Calculated properties

BaRh$_{2}$Sn (R-3m, no. 166) by hybrid DFT (HSE06) (remark: without LO-TO splitting) -> highest zone-center phonon 209 cm-1
Ta$_{3}$W$_{2}$V (P4/mmm, no. 123) by hybrid DFT (HSE06) -> bulk modulus 237 GPa
Cs$_{2}$PbZn$_{2}$S$_{4}$ (C2/m, no. 12) by TASK -> theoretical smallest direct gap 2.873 eV
In$_{7}$P$_{2}$As$_{3}$Sb$_{2}$ (R3m, no. 160), -1.5% [1-100] uniaxial strain by hybrid DFT (HSE06) -> energy relative to the unstrained cell 1.793 meV/atom, uniaxial stress, positive in tension -1.255 GPa
Cu$_{6}$MgAl (Fm-3m, no. 225), using the Pt$_{6}$MgAl cell parameters by EAM (force field) -> lowest optical phonon at the zone centre (negative if imaginary) 45.44 cm⁻¹
Ti$_{5}$MoAl$_{2}$C$_{4}$ (P3m1, no. 156) by DFT (r2SCAN) -> resistivity from phonons at 300 K (in the basal plane) 29.45 μΩ cm, resistivity from phonons at 300 K (along c) 145.8 μΩ cm, electron-phonon coupling constant λ 0.227, electrons' mean free path at 300 K 9.348 nm
Al$_{4}$PAsSb$_{2}$ (Cm, no. 8) by hybrid DFT (HSE06) -> formation energy -0.42 eV/atom
La$_{2}$ZrScGe$_{2}$ (Immm, no. 71) by DFT (r2SCAN) -> formation energy -0.75 eV/atom
In2GaAlAs4 (P3m1), on the lattice of In2GaAlP4 by hybrid DFT (HSE06) -> theoretical band gap 1.04 eV
V$_{5}$Mo$_{3}$ (Pmm2, no. 25) by PET-OMat-S (machine-learned potential) -> bulk modulus 201 GPa
CdS (P4$_{2}$/mnm, no. 136) by r2SCAN+D4 -> volume 26.3 Å³/atom [experimental value: CdS (F-43m): volume 24.81 Å³/atom (diffraction)]
CdGe$_{3}$C$_{2}$ (P3m1, no. 156), at p = 5 GPa by hybrid DFT (HSE06) -> theoretical band gap 0.00 eV
Ni$_{2}$AgIn$_{3}$ (Cmmm, no. 65) by HISS -> theoretical band gap 0.00 eV
TiSn$_{2}$Se$_{6}$ (C2/m, no. 12), biaxially strained by -3% in the (001) plane by MS1 -> density of states within about 0.2 eV of the Fermi level 0.167 states/eV per atom
MnCo2Pb (Fm-3m) by DFT (r2SCAN) -> lowest optical phonon at the zone centre (negative if imaginary) 176.4 cm⁻¹
VIrPb (F-43m, no. 216) by PBEsol+DMFT -> largest lasting moment of a d shell in the paramagnet 0.127 μB, largest instantaneous moment of a d shell 1.940 μB